Simulation summary

PW91 predicts that GeSn3O8 in P-4m2 has a reciprocal of the direction-averaged inverse hole effective mass of 2.462 m_0.
HSE06@PBE gives lithium niobite (LiNbO2) in P63/mmc (+1% biaxial strain in the (11-20) plane, other dimensions held) a calculated min. direct gap of 2.326 eV.
r2SCAN meta-GGA gives Mg2ZnO3 in P-3m1 (-3.6% uniaxial strain along [0001]) a lowest optical-branch frequency at the BZ center (negative for an imaginary mode) of 157.7 cm-1, a direction-averaged optical dielectric constant of 3.442, a long-wavelength refractive index n_∞ averaged over polarisation directions of 1.855 and an extraordinary minus ordinary refractive index of -0.041.
PBE+D3(BJ) predicts that GeSSe in P1 (remark: doubtful: it includes the strain energy of another functional's geometry) has a formation enthalpy of -0.32 eV per atom.
PBE0@PBE predicts that MgZnTe2 in R3m has a calculated min. direct gap of 2.901 eV.
GGA-PBEsol gives RbFePBr in Cc (+3% uniaxial strain along [001]) (remark: doubtful) a d_max from Rb to its first coordination shell of 3.875 Å and a mean transverse strain ε_trans of -1.119 %.
Stillinger-Weber (force field) gives Cd4HgSe5 in I-4 a lowest optical-branch frequency at the BZ center (negative for an imaginary mode) of 82.18 cm-1.
SevenNet-0 (machine-learned potential) gives Cd4S2SeTe in Pmmm (remark: without LO-TO splitting) a highest phonon wavenumber at q = 0 (without LO–TO splitting) of 219 cm-1.
r2SCAN meta-GGA predicts that CdZnSSe in P-6m2 has a calculated min. direct gap of 0.597 eV. As measured, Cd0.5Zn0.5S0.5Se0.5 (wurtzite, P63mc) has a band gap of 2.45 eV (film, 300 K, optical transmission).
r2SCAN+D3(BJ) predicts that SnPtSe4 in P2/m (+0.5% biaxial strain in the (100) plane) has a mean atomic volume of 23.7 Å³/atom.
GGA-PBE gives monoclinic hafnium dioxide in P21/c a mean atomic volume of 11.8 Å³/atom. Measurements on it find a volume of 11.53 Å³/atom (diffraction).
GGA-PBE predicts that InYTe3 in Cc (remark: doubtful) has a reciprocal of the direction-averaged inverse hole effective mass of 0.608 m_0.
PBEsol+D3 gives Ga5NSb4 in I-4 a formation enthalpy of -0.15 eV per atom.
DFT-LDA gives FeMoPBi in P3m1 (+3.38% shear strain between [0001] and [1-100]) a DOS(E_F) of 0.653 states/eV per atom, an average band velocity magnitude at E_F of 2.359 10⁵ m/s and a maximum local spin moment of 0.000 Bohr magnetons.
GGA-PBEsol predicts that LiCu4BiO4 in C2 (-1% biaxial strain in the (001) plane) has a conduction-band effective mass of 0.91 m_0.
GGA-PBEsol gives TiCu in P-6m2 a calculated bandgap energy of 0.00 eV.